Q: What does HSE06 give for Na2Ca2(CO3)3 (Amm2)?
A: The calculated energy band gap is 6.72 eV.
When it is measured, the optical gap is 6.05 eV (powder, UV cutoff edge in diffuse reflectance).

Q: What does r²SCAN give for MgGa (I41/a)?
A: The calculated energy band gap is 0.00 eV.

Q: What does r²SCAN+U give for Ba24Mn7SiO40 (I-4m2)?
A: The calculated energy band gap is 1.37 eV.

Q: What does HSE06 give for PtBe8Sn3Si4As16 (I-4)?
A: The calculated energy band gap is 0.00 eV.

Task: estimate the HSE06 result for Al4GeC4 (P6_3mc).
Answer: calculated energy band gap 1.63 eV

Q: What does HSE06 give for MnBO3 (C2/c)?
A: The calculated energy band gap is 2.70 eV.

Task: estimate the r²SCAN+rVV10 result for Ru2Ir (Cmcm).
Answer: calculated energy band gap 0.00 eV

Task: estimate the DD-RSH-CAM with spin-orbit coupling result for cubic BaZrO3.
Answer: calculated energy band gap 5.79 eV
As measured, BaZrO3 (Pm-3m) has a band gap of 5.3 eV (cubic perovskite).

Q: What does r²SCANh give for TmBi3Nb12O36 (Cm) (no spin) (remark: 4f levels left out)?
A: The calculated energy band gap is 3.46 eV.

Task: estimate the r²SCAN result for GdMg (P4/mmm).
Answer: calculated energy band gap 0.00 eV

Q: What does HSE06 give for chalcostibite CuSbS2?
A: The calculated energy band gap is 1.64 eV.
In the lab, it shows a band gap of 1.5 eV.

Q: What does an optimally tuned hybrid with spin-orbit coupling give for K2NiF4-type Sr2ZrO4?
A: The calculated energy band gap is 5.54 eV.

Q: What does HSE06 give for Na2Mg3SnS6 (C2/m)?
A: The calculated energy band gap is 2.45 eV.

Task: estimate the HSE06 result for Cu2ZnSiTe2Se2 (C2).
Answer: calculated energy band gap 1.40 eV

Task: estimate the HSE06 result for CaYO(BO3) (Pnma).
Answer: calculated energy band gap 6.07 eV

Task: estimate the HSE06 result for Ca5Zr3F22 (P2_12_12).
Answer: calculated energy band gap 7.78 eV

Q: What does r²SCAN give for Sr7MgAl12O24Se2 (R3m)?
A: The calculated energy band gap is 3.33 eV.

Task: estimate the HSE06+D3 result for Pd8SiSe15O40 (P1).
Answer: calculated energy band gap 2.70 eV

Task: estimate the HSE06 result for Ba3Er2O5I2 (I4/mmm) (remark: 4f levels left out).
Answer: calculated energy band gap 5.02 eV

Task: estimate the HSEsol result for Hg16Be16OTe31 (C2).
Answer: calculated energy band gap 1.80 eV

Q: What does HSE06 give for Mg2CdS3 (Cmc2_1)?
A: The calculated energy band gap is 3.70 eV.

Q: What does HSE06 give for CrSi17N24 (Pm)?
A: The calculated energy band gap is 2.87 eV.

Q: What does HSE06 give for Rb2PbO2 (P-1)?
A: The calculated energy band gap is 2.71 eV.

Task: estimate the HSE06 result for CaPdTeO6 (P-31c).
Answer: calculated energy band gap 3.60 eV